Calculated properties

crystal; space group; case; theory; remark; result; experimental value
TaNb₂C₃; Immm, No. 71; Pb-for-Ta substitution, +2% biaxial strain in the (001) plane (cubic {110}), 1 in 5 substituted; PBE; -; N(E) within ~0.4 eV of E_F 0.306 states/eV per atom; -
TaNb2HfC3; R3m; neutral Hf vacancy, 28-atom cell; r2SCAN+SOC; -; N(E) within ~0.4 eV of E_F 0.388 states/eV per atom; -
Co2Ni3Si10; C2/m; Pt substituting for Ni (site 2 of 2), 1 in 6; LDA; -; N(E) within ~0.4 eV of E_F 0.197 states/eV per atom; -
InMnO₃; P6₃/mmc, No. 194; -; PBE; not the ground state; "N(E) within ~0.4 eV of E_F 0.165 states/eV per atom; spin polarization near E_F 0.70 %; maximum site-projected spin moment 3.420 μ_B"; InMnO3 (hexagonal manganite, P63cm): ordered moment 3.25 μB (for Mn, 1.5 K, neutron powder diffraction)
TaVN₂; P3m1, No. 156; -; vdW-DF-cx; -; N(E) within ~0.4 eV of E_F 0.499 states/eV per atom; -
Ti3NiSi4; Pm; -; PBEsol; -; N(E) within ~0.4 eV of E_F 0.519 states/eV per atom; -
Hf₂S₂SeTe; P3m1, No. 156; Sc-for-Hf substitution (3-fold site), 25% Sc-doped; r2SCAN+rVV10; doubtful: the average over energy may be far from the value at the Fermi level itself, and can even change the other way; N(E) within ~0.4 eV of E_F 0.133 states/eV per atom; -
NaGa₄; I4/mmm, No. 139; neutral vacancy on the Ga sublattice (4-fold site), cell size N_atoms = 25; PBEsol; -; N(E) within ~0.4 eV of E_F 0.287 states/eV per atom; -
Ba2CaIrO6; Fm-3m; Sr substituting for Ba, 1 in 6; LDA; doubtful; N(E) within ~0.4 eV of E_F 0.626 states/eV per atom; -
MoVS4; Pmmn; -; LDA; doubtful; N(E) within ~0.4 eV of E_F 0.461 states/eV per atom; -
LiBiBa₆N₂; P-6m2, No. 187; -; PBEsol; doubtful; N(E) within ~0.4 eV of E_F 0.607 states/eV per atom; -
HfNb₂CN₂; P-3m1, No. 164; Zr-for-Nb substitution, 25% Zr-doped; PBEsol; -; N(E) within ~0.4 eV of E_F 0.325 states/eV per atom; -
WGe₂; I4/mmm, No. 139; -; revTPSS; -; N(E) within ~0.4 eV of E_F 0.256 states/eV per atom; -
CoPdNi; P3m1, No. 156; neutral vacancy on the Pd sublattice, cell size N_atoms = 27; r2SCAN+rVV10; -; "N(E) within ~0.4 eV of E_F 1.015 states/eV per atom; spin polarization near E_F -70.22 %; net spin magnetization integrated over the cell 26.29 μ_B; maximum site-projected spin moment 2.122 μ_B"; -
Pt₃Bi₂S₂; I2₁3, No. 199; -; TPSS; -; N(E) within ~0.4 eV of E_F 0.239 states/eV per atom; -
RhNiAs; P4/nmm, No. 129; neutral vacancy on the Rh sublattice, cell size N_atoms = 24; BLYP; -; N(E) within ~0.4 eV of E_F 0.354 states/eV per atom; -
Ir₂PtCu₂Al₃; Cmm2, No. 35; Mn-for-Pt substitution, substituted fraction x = 1/4; r²SCAN; -; "N(E) within ~0.4 eV of E_F 0.364 states/eV per atom; spin polarization near E_F -2.43 %; net spin magnetization integrated over the cell 4.07 μ_B; maximum site-projected spin moment 3.701 μ_B"; -
Ru₂Pt; Immm, No. 71; Pd-for-Ru substitution, substituted fraction x = 1/18; WC; -; N(E) within ~0.4 eV of E_F 0.984 states/eV per atom; -
TaS₂; -; Br-for-S substitution in a sheet, biaxial ε_∥ = +1%, doping level 1 in 24; WC; -; N(E) within ~0.4 eV of E_F 0.538 states/eV per atom; -
LaIrGe₃; I4mm, No. 107; Ga-for-Ge substitution (4-fold site), 6.67% Ga-doped; PBE; -; N(E) within ~0.4 eV of E_F 0.326 states/eV per atom; -
TaWN2; Pmm2; C substituting for N (next to 2 Ta and 4 W), 8.33% C; PBE; -; N(E) within ~0.4 eV of E_F 0.358 states/eV per atom; -
Hf₂MoSiC₄; P3m1, No. 156; B-for-C substitution (next to 1 Hf and 3 Mo), substituted fraction x = 1/16; PBEsol; -; N(E) within ~0.4 eV of E_F 0.281 states/eV per atom; -
Ta₂CuAl; Pmmm, No. 47; -; PBE; -; N(E) within ~0.4 eV of E_F 0.541 states/eV per atom; -
In₂SiS; R3m, No. 160; -; r²SCAN; -; N(E) within ~0.4 eV of E_F 0.147 states/eV per atom; -
ScGaN2; P4/mmm; -; PBEsol; doubtful; N(E) within ~0.4 eV of E_F 0.044 states/eV per atom; -
Fe₃Co₂Ni; Cmmm, No. 65; neutral Fe on the Co site, cell size N_atoms = 24; r²SCAN; -; "N(E) within ~0.4 eV of E_F 0.650 states/eV per atom; spin polarization near E_F -58.96 %; net spin magnetization integrated over the cell 53.83 μ_B; maximum site-projected spin moment 3.036 μ_B"; -
AgHf2Sb3; P-4m2; Y substituting for Hf, 1 in 8; PBE; -; N(E) within ~0.4 eV of E_F 0.476 states/eV per atom; -
WVC₂; Pmm2, No. 25; B-for-C substitution (next to 4 V and 2 W), 6.25% B-doped; r²SCAN; -; N(E) within ~0.4 eV of E_F 0.663 states/eV per atom; -
CsB₃C₅; Amm2, No. 38; neutral native Cs interstitial, cell size N_atoms = 36; PBEsol; -; N(E) within ~0.4 eV of E_F 0.145 states/eV per atom; -
In2GaAlAs2N2; Pm; -; PBEsol; -; N(E) within ~0.4 eV of E_F 0.096 states/eV per atom; -
CSi₇; P-4m2, No. 115; neutral vacancy on the Si sublattice (site 2 of 4), cell size N_atoms = 32; PBEsol; doubtful; N(E) within ~0.4 eV of E_F 0.199 states/eV per atom; -
Pt₂SSe₃; Pm, No. 6; -; r2SCAN+rVV10; doubtful: the average over energy may be far from the value at the Fermi level itself, and can even change the other way; N(E) within ~0.4 eV of E_F 0.158 states/eV per atom; -